Calculated properties

Formula, Symmetry, Case, Functional, Remark, Mean atomic volume [Å3/atom], measured
Na3Sc2AlSb3H3, #146, -, r2SCAN+SOC, -, 22.4, -
Sn2GeSi, P-4m2, -0.5% biaxial strain in the (001) plane, DFT-r2SCAN, -, 27.8, -
GaAlN2, R-3m, at 6 GPa, DFT-PBEsol, -, 8.6, -
Nb4CSb2P, P-3m1, -, DFT-PBEsol, -, 17.0, -
LaTiNi2, Amm2, -, MACE-MPA-0 (machine-learned potential), doubtful: it relaxed to a cell whose proportions differ from the given one's by over 8%, 18.6, -
V7Pt, #229, -, DFT (LDA), -, 12.7, -
ordered Ga0.25Al0.75As0.25Sb0.75, #156, -, PBEsol+D3(BJ), -, 26.7, -
CaNb2O6, C2/m, -0.5% biaxial strain in the (001) plane, vdW-DF, -, 14.5, unstrained CaNb2O6 (Pbcn): volume 12.41 Å³/atom (diffraction)
ordered Ge0.25Si0.75O2, #65, -, DFT-PBEsol, -, 8.2, -
ScGaSe2O6F2, Pm, -, SevenNet-0 (machine-learned potential), -, 13.9, -
NbV2, #141, -, DFT-r2SCAN, -, 15.1, -
Ta4WN5, P-6m2, -, DFT-HSE06, -, 10.5, -
Ca2IrRhN2, #47, -, r2SCAN+SOC, -, 16.2, -
Nb8NiRu3, #12, -, DFT-r2SCAN, -, 16.4, -
In2BaCl2Br2, #12, -, rVV10, -, 36.3, -
ScPdIn2, P4/mmm, -, DFT-PBEsol, -, 19.3, -